DFT results

Compound; Space group; Case; Functional; Remark; Result; measured
monoclinic ordered In0.75Ga0.25P0.5As0.5; Cm; -; PBE; -; "lattice constant a 14.01 Å; lattice constant b 4.209 Å; lattice constant c 7.303 Å; density 4.899 g/cm³; mean distance to the nearest neighbour 2.533 Å; β of the conventional cell 99.90 °"; -
O3-type sodium chromite; -; under uniaxial strain of -3% in the [1-100] direction; PBEsol; not the ground state; "lattice constant a 2.925 Å; lattice constant c 15.89 Å; density 4.445 g/cm³; mean distance to the nearest neighbour 2.068 Å; shortest distance from Cr to its first shell of neighbours 1.981 Å; longest distance from Cr to its first shell of neighbours 2.006 Å"; unstrained NaCrO2 (O3, R-3m): a = 2.96, c = 15.94 Å
orthorhombic ordered Sn0.25Si0.75O2; Cmmm; under +1.12% shear between [010] and [001]; HSE06@PBE; -; calculated band gap 5.5 eV; -
trigonal ordered Mg0.25Cd0.75Se0.5Te0.5; P3m1; -; SevenNet-0 (machine-learned potential); -; lowest optical phonon at the zone centre (negative if imaginary) 24.00 cm⁻¹; -
hexagonal scandium monotelluride (ScTe); P63/mmc; -; revTPSS; -; density of states within about 0.2 eV of the Fermi level 0.504 states/eV per atom; -
příbramite (copper antimony diselenide); Pnma; biaxially strained by +1.5% in the (001) plane; r2SCAN; -; "hole mass (harmonic mean over directions) 1.405 m_e; energy relative to the unstrained cell 2.639 meV/atom; mean in-plane stress, positive in tension 1.188 GPa"; -
tetragonal Pb2RbI5; I4/mcm; under 2 GPa; PET-MAD-S 1.6 (machine-learned potential); -; volume 36 Å³ per atom; -
rhombohedral ordered Al0.5In1.5O3; R-3; -; r2SCAN; doubtful; hole mass (harmonic mean over directions) 1.423 m_e; -
TiTa4VC4; C2/m; +1% biaxial strain in the (001) plane; PBEsol; -; "density of states within about 0.2 eV of the Fermi level 0.265 states/eV per atom; energy relative to the unstrained cell 4.055 meV/atom; mean in-plane stress, positive in tension 5.462 GPa"; -
monoclinic Ga4InAlAs6; Cm; -; MACE-MPA-0 (machine-learned potential); -; lowest optical phonon at the zone centre (negative if imaginary) 53.24 cm⁻¹; -
hexagonal SnTa2; P63/mmc; -; AM05; -; density of states within about 0.2 eV of the Fermi level 0.825 states/eV per atom; -
orthorhombic Pb3Si5; Pmm2; -; PET-OMat-S (machine-learned potential); -; volume 28 Å³ per atom; -
trigonal ordered Ge0.375Si0.625; P3m1; -; PBE; -; volume 22 Å³ per atom; -
Ca6N2PSb; P4/mmm; -; PET-OMat-S (machine-learned potential); -; lowest optical phonon at the zone centre (negative if imaginary) 86.83 cm⁻¹; -
rhombohedral HfTi2SrO6; R32; -; PBE; -; volume 12 Å³ per atom; -
Gd5Cd2Sb6; Pbam; -; PBE+U; -; largest spin moment on one atom 6.970 μB; -
trigonal AlCuRu; P3m1; under 9 GPa; LAK; -; "density of states within about 0.2 eV of the Fermi level 0.691 states/eV per atom; mean Fermi velocity 3.123 10⁵ m/s"; -
orthorhombic ordered Mg0.25Cd0.25Hg0.5Te; Pmm2; -; PBEsol; -; formation energy -0.4 eV per atom; -
hexagonal Fe3SnGe2; P-6m2; FM state; PBEsol; -; formation energy -0.1 eV per atom; -
orthorhombic SnTi2Ba3O9; Pmm2; under uniaxial strain of +3% in the [010] direction; MACE-MPA-0 (machine-learned potential); -; volume 14 Å³ per atom; -
orthorhombic yttrium orthoaluminate (YAlO3); Pnma; -; PBEsol; -; calculated band gap 5.6 eV; -
cubic ordered Mg0.75Cd0.25O; Pm-3m; -; PBE; -; volume 11 Å³ per atom; -
VZrHfSe6; -; sheet, under an in-plane biaxial strain of +2%; PW91; -; magnetic moment 0.2 μB per atom; -
Al2ScInN4; P2/m; +2.4% uniaxial strain along [001]; WC; -; calculated band gap 1.7 eV; -
trigonal W3TaS7Se; P3m1; -; r2SCAN; -; calculated band gap 0.0 eV; -
monoclinic Ge2In2STe4; Cm; under 8 GPa; PBEsol; -; density of states within about 0.2 eV of the Fermi level 0.309 states/eV per atom; -
CrN; I4/mmm; -; LDA; -; volume 8 Å³ per atom; CrN (Fm-3m): volume = 8.92 Å³/atom (diffraction)
monoclinic ordered K0.5Na0.5CrSe2; C2/m; FM state; PBEsol; -; largest spin moment on one atom 2.800 μB; -
rhombohedral ordered Sc0.8Al0.2N; R-3m; -; PBE; -; formation energy -1.7 eV per atom; -
orthorhombic Al2B2N3As; Pmm2; under 4 GPa; rVV10; doubtful; hole mass (harmonic mean over directions) 1.128 m_e; -
tetragonal ordered Ge0.5Si2.5N4; I-4; -; PBE; -; "lowest optical phonon at the zone centre (negative if imaginary) 219.7 cm⁻¹; mean electronic relative permittivity 4.879"; -
rhombohedral BiPFe2O6; R3m; FM state; PBEsol; -; magnetic moment 0.6 μB per atom; -